Q: What does LDA give for monoclinic BaSiGe in P2/c, no. 13 ((2,2) superlattice) (remark: doubtful: it includes the strain energy of another functional's geometry)?
A: The formation energy is -0.5 eV/atom.

Task: estimate the HSE06 result for orthorhombic TaMoRu2Si2 in Pmm2, no. 25 ((1,1) superlattice).
Answer: density of states within about 0.4 eV of the Fermi level 0.369 states/eV per atom

Measurements on AgGaO2 (Pna21) find a volume of 13.59 Å³/atom (293 K, diffraction).
Task: estimate the MACE-MPA-0 (machine-learned potential) result for alpha-silver gallate.
Answer: volume 13 Å³/atom

Q: What does HSE06 give for rhombohedral SmScAs2 in R-3m, no. 166?
A: The density of states within about 0.4 eV of the Fermi level is 0.141 states/eV per atom, the spin polarisation near the Fermi level is 50.17 % and the largest spin moment on one atom is 4.980 μB.